Computed values

orthorhombic Ag4RbCsI6 in Amm2 / PET-OMAD-S (machine-learned potential) / G_Hill: 5.02 GPa / aggregate Young's modulus Y (VRH): 12.94 GPa / Γ-point frequency of the computational cell's topmost phonon branch: 153.8 cm-1 / ΔE_mix vs. Cmcm CsAg2I3 and Cmcm RbAg2I3: 0.457 meV atom⁻¹ / ν (Hill average): 0.290 / aggregate compressional wave velocity VP: 1.818 km s⁻¹
(100)-oriented monoclinic Cu2Ni surface in C2/m, 3.8 Å slab / DFT-LDA / work function φ: 4.92 eV
(010)-oriented monoclinic hafnium titanate surface in Pc, 9.9 Å slab / DFT-LDA / EA: 4.50 eV
(100)-oriented tetragonal MoTiN surface in I-4m2, 4.2 Å slab / MACE-MPA-0 (machine-learned potential) / surface formation energy: 1.92 J/m^2
t-hafnium dioxide, Ta_Hf center, +0.5% biaxial strain in the (001) plane, 1/8 doping / DFT (PBE) / total magnetic moment per cell: 1 μ_B / max. atomic spin moment ms: 0.987 μ_B
monoclinic AlIn3Sc2N6 in P2/m / DFT (PBEsol) / volume per atom: 11.5 A^3/atom
chalcopyrite AgInSe2 in I-42d, (110) surface, 6.4 Å film / DFT (PBE) / ionisation energy: 5.67 eV
(010)-oriented ferroelectric sodium nitrite surface, 13.6 Å slab / DFT (PBEsol) / surface formation energy: 0.34 J/m^2
rhombohedral GaInSSe in R3m / PBE+D3(BJ) (remark: without LO-TO splitting) / highest-frequency Γ mode without LO–TO splitting: 307 cm-1
(101)-oriented tetragonal In2Zn surface in I4/mcm, 4.3 Å slab / DFT (PBE) / work function φ: 3.99 eV
(010)-oriented monoclinic SnIn surface in C2/m, 5.1 Å slab / PET-OMAD-S (machine-learned potential) (remark: doubtful) / surface formation energy: 0.46 J/m^2
tetragonal BiSr2 in I4/mmm / DFT (PBE) (remark: doubtful: it includes the strain energy of another functional's geometry) / formation energy: -0.76 eV/atom
rutile germanium oxide, Cl_O center, substitution level 1/16 / DFT (PBE) / lattice parameter a: 4.638 Å / c-axis length: 2.972 Å / ⟨d⟩ from the doped site to its 3 NNs: 2.317 Å / relative variation of the volume per atom: 9.025 %
WMoIrCoCu4 in Amm2 / DFT-LDA (remark: doubtful: it includes the strain energy of another functional's geometry) / formation energy: 0.20 eV/atom
rock-salt TlBr in Fm-3m, (110) surface, 18.6 Å film / PW91 / ionisation energy: 5.24 eV
Cd5STe4 in R3m, (11-20) surface, 4.5 Å film / DFT (PBE) (remark: doubtful: it includes the strain energy of another functional's geometry) / surface formation energy: 0.15 J/m^2
open-framework elemental silicon (Si24), (001) face, H-terminated 12.7 Å slab / HSE06 hybrid DFT / EA: 3.59 eV
MnSiSb2 in P3m1, (11-20) surface, 5.9 Å film / vdW-DF2 (remark: doubtful: it includes the strain energy of another functional's geometry) / surface formation energy: 0.39 J/m^2
HfCd in P4/nmm / r2SCAN+D3(BJ) / formation energy: -0.10 eV/atom
(11-20)-oriented trigonal CdMgSSe surface in P3m1, 8.3 Å slab / DFT (PBEsol) / surface formation energy: 0.40 J/m^2
(110)-oriented tetragonal MoWN surface in I41md, 6.0 Å slab / r2SCAN meta-GGA / D(E) averaged from about 0.2 eV below to about 0.2 eV above EF: 0.740 states/eV per atom
(100)-oriented monoclinic Al5Ga surface in C2/m, 12.0 Å slab / DFT (PBEsol) / average nearest-neighbor distance: 2.796 Å / extent of the slab's atomic coordinates along the surface normal: 10.15 Å / separation of the closest pair of atoms: 2.789 Å
InGaAl2N4 in P-42m, neutral Ga-on-In antisite, 32-atom cell, from the pure elements / PBE+D4 (remark: doubtful: it includes the strain energy of another functional's geometry) / defect formation energy: -1.52 eV
(11-20)-oriented trigonal Hg2MgS2Se surface in P3m1, 8.4 Å slab / r2SCAN+D4 / EA: 4.40 eV
(010)-oriented orthorhombic Al3In2PAs4 surface in Imm2, 8.2 Å slab / DFT (PBE) / ionisation energy: 5.01 eV
(001)-oriented tetragonal Au2Nb3 surface in I4/mmm, 22.7 Å slab / DFT (PBEsol) / work function φ: 4.89 eV
(110)-oriented B1 lead monoselenide surface, 4.4 Å slab / DFT (PBE) / average nearest-neighbor distance: 2.851 Å / extent of the slab's atomic coordinates along the surface normal: 1.951 Å / separation of the closest pair of atoms: 2.851 Å
(100)-oriented tetragonal PbAu2Ca2 surface in P4/mbm, 3.9 Å slab / PBE+D3(BJ) (remark: doubtful: it includes the strain energy of another functional's geometry) / surface formation energy: 1.07 J/m^2
SnSi5 in I-4m2, (100) surface, 7.9 Å film, hydrogen-capped / HSE06@PBE / theoretical smallest valence-to-conduction band gap at the same k-point: 1.500 eV
(10-10)-oriented trigonal Hf2CN surface in P-3m1, 5.5 Å slab / DFT (PBEsol) / work function φ: 3.50 eV
B2 CoFe in Pm-3m / PET-OMat-S (machine-learned potential) / K0: 179 GPa; vs experiment: bulk modulus = 188 GPa (300 K)
monoclinic Ge2STe in Pm, Sb_Ge center (2-fold site), 1 in every 16, with +0.8% equibiaxial strain parallel to (001) in the ordered crystal's frame / RPBE / theoretical ε(lowest unoccupied) − ε(highest occupied): 0.000 eV